According to GFN1-xTB (tight binding), In5P4As [R3m] has a B_0 of 64 GPa. At the DFT (PBEsol) level, In4PSb3 [P-4m2, #115] (on the lattice of In4AsSb3) shows a B_0 of 42 GPa. According to PET-OMat-S (machine-learned potential), monteponite (CdO) has a B_0 of 123 GPa. As measured, it has a bulk modulus of 148 GPa (halite, static compression). According to PBE+D3, antifluorite Mg2Sn [Fm-3m] has a B_0 of 43 GPa. Experimentally, it has a bulk modulus of 41.3 GPa (single crystal, from measured single-crystal elastic constants).